{"compound": "GaAl2N3", "space_group": "P3m1", "system": "P3m1 order with 33% unlike pairs", "method": "HSE06 hybrid DFT", "remark": "doubtful: it includes the strain energy of another functional's geometry", "energy relative to the P3m1 order with 17% unlike pairs [meV/atom]": 0.635}
{"compound": "Ge3Si7", "space_group": "R3m", "system": "+2% biaxial strain in the (0001) plane, other dimensions held", "method": "Tersoff (force field)", "energy relative to the unstrained cell [meV/atom]": 11.37, "mean in-plane stress, positive in tension [GPa]": 4.191}
{"compound": "TiCuAl", "space_group": "I4mm", "method": "DFT (PBEsol)", "formation energy [eV/atom]": -0.30}
{"compound": "rock-salt lithium chloride", "space_group": "Fm-3m", "method": "DFT (PBE)", "volume [Å³/atom]": 17.1, "experimental value": "volume 17.00 Å³/atom (diffraction)"}
{"compound": "BiSeCl", "space_group": "Pnma", "system": "at 6 GPa", "method": "SevenNet-0 (machine-learned potential)", "volume [Å³/atom]": 25.4}
{"compound": "MoO12Te3", "space_group": "P4", "system": "with the lattice vectors of W3MoO12", "method": "DFT (PBEsol)", "remark": "doubtful", "mean electron effective mass [m_e]": 0.62}
{"compound": "GeSi2", "space_group": "P-3m1", "system": "(0001) in-plane biaxial strain of -3.6%, no out-of-plane cell relaxation", "method": "DFT (PBEsol)", "energy relative to the unstrained cell [meV/atom]": 40.34, "mean in-plane stress, positive in tension [GPa]": -9.014}
{"compound": "orthorhombic barium orthosilicate", "system": "1.5 GPa", "method": "PET-OMAD-S (machine-learned potential)", "volume [Å³/atom]": 15.4, "experimental value": "Ba2SiO4 (Pnma) at ambient pressure: volume 15.84 Å³/atom (diffraction)"}
{"compound": "Cu2InGaO4", "space_group": "P-3m1", "method": "DFT (PBE)", "calculated smallest direct gap [eV]": 0.846}
{"compound": "La2CdS4", "space_group": "Fd-3m", "method": "HSE06 hybrid DFT", "calculated band gap [eV]": 2.03, "experimental value": "La2CdS4 (Th3P4 type, I-43d): optical gap 2.6 eV (approximate, optical absorption)"}
{"compound": "KLaRu2O6", "space_group": "I-42m", "system": "+1.5% biaxial strain in the (001) plane", "method": "HSE06 hybrid DFT", "calculated band gap [eV]": 0.00}
{"compound": "Ga2SSe", "space_group": "R3m", "method": "PBE+D3(BJ)", "remark": "without LO-TO splitting", "highest zone-center phonon frequency [cm-1]": 339, "experimental value": "GaSe0.5S0.5 (alloy, layered hexagonal, P63/mmc): highest zone-centre phonon 340 cm⁻¹ (Raman spectroscopy)"}
{"compound": "Al4As3P", "space_group": "Amm2", "system": "(001) biaxial strain, ε = -1.6%", "method": "DFT (PBEsol)", "volume [Å³/atom]": 22.0}
{"compound": "TaSi4C5", "space_group": "R3m", "method": "DFT (PBE)", "density [g/cm³]": 5.203, "mean distance to the nearest neighbour [Å]": 1.922, "lattice constant a [Å]": 3.142, "lattice constant c [Å]": 39.56, "mean distance from the Ta site to its 4 nearest neighbours [Å]": 2.078}
{"compound": "Ba2O9SrTi3", "space_group": "Cmm2", "method": "DFT (PBEsol)", "calculated smallest direct gap [eV]": 2.087}
{"compound": "CrGa4", "space_group": "Immm", "method": "WC", "remark": "not the ground state; doubtful: it includes the strain energy of another functional's geometry", "formation energy [eV/atom]": 0.15}
{"compound": "Ruddlesden-Popper Sr2SnO4", "space_group": "I4/mmm", "system": "+1.5% biaxial strain in the (001) plane, other dimensions held", "method": "DFT (PBE)", "energy relative to the unstrained cell [meV/atom]": 4.714, "mean in-plane stress, positive in tension [GPa]": 3.343}
{"compound": "orthorhombic chromium monoboride", "system": "uniaxial strain ∥ [010]: +2%", "method": "DFT (PBEsol)", "lowest optical phonon at the zone centre (negative if imaginary) [cm⁻¹]": 277.6}
{"compound": "PtNi3GeSi3", "space_group": "Pm", "system": "+2% biaxial strain in the (010) plane", "method": "DFT-LDA", "density of states within about 0.2 eV of the Fermi level [states/eV per atom]": 0.334}
{"compound": "Pb2SnTiO6", "space_group": "P4mm", "system": "-1% uniaxial strain along [100]", "method": "PET-OMAD-S (machine-learned potential)", "volume [Å³/atom]": 13.1}
{"compound": "AsBrMo", "space_group": "P-6m2", "method": "rSCAN", "remark": "doubtful: it includes the strain energy of another functional's geometry", "formation energy [eV/atom]": -0.02}
{"compound": "Ba2PbSnO6", "space_group": "Fm-3m", "method": "DFT (PBEsol)", "volume [Å³/atom]": 14.9}
{"compound": "Ge2MoNbSi2", "space_group": "F222", "system": "[100] axis strained by -2.25%, remaining dimensions unchanged", "method": "CHGNet 0.3.0 (machine-learned potential)", "energy relative to the unstrained cell [meV/atom]": 4.889, "uniaxial stress, positive in tension [GPa]": -4.722}
{"compound": "Hg2SSe", "space_group": "Cm", "system": "(001) biaxial strain, ε = -1.2%", "method": "Stillinger-Weber (force field)", "volume [Å³/atom]": 26.3}
{"compound": "La2LuAlO6", "space_group": "C2/m", "method": "PBE0@PBE", "calculated smallest direct gap [eV]": 6.935}
{"compound": "GeSb2Te4", "system": "sheet, +1% uniaxial strain in its plane, at right angles to a shortest lattice vector", "method": "DFT (PBEsol)", "remark": "doubtful", "ionization energy [eV]": 4.54}
{"compound": "SnSiO4", "space_group": "P-421m", "method": "PW91", "calculated smallest direct gap [eV]": 1.716}
{"compound": "ZrSSe", "system": "sheet", "method": "GFN1-xTB (tight binding)", "calculated band gap [eV]": 0.77}
{"compound": "NiAs-type NiTe", "space_group": "P63/mmc", "method": "LAK", "density of states within about 0.2 eV of the Fermi level [states/eV per atom]": 0.645, "mean Fermi velocity [10⁵ m/s]": 4.667}
{"compound": "Ge3Si5", "space_group": "P3m1", "system": "(0001) in-plane biaxial strain of -3%, no out-of-plane cell relaxation", "method": "DFT (PBE)", "mean distance to the nearest neighbour [Å]": 2.357, "shortest distance from Ge to its first shell of neighbours [Å]": 2.361, "longest distance from Ge to its first shell of neighbours [Å]": 2.415}
{"compound": "monoclinic hafnium oxide", "space_group": "P21/c", "method": "GW (G₀W₀@PBE)", "calculated band gap [eV]": 5.50, "experimental value": "band gap 5.8 eV (monoclinic)"}
{"compound": "AsBr2KSn2", "space_group": "P-6m2", "system": "sheared by +1.2% between the [0001] and [11-20] axes", "method": "DFT (PBEsol)", "remark": "without LO-TO splitting", "highest zone-center phonon frequency [cm-1]": 162}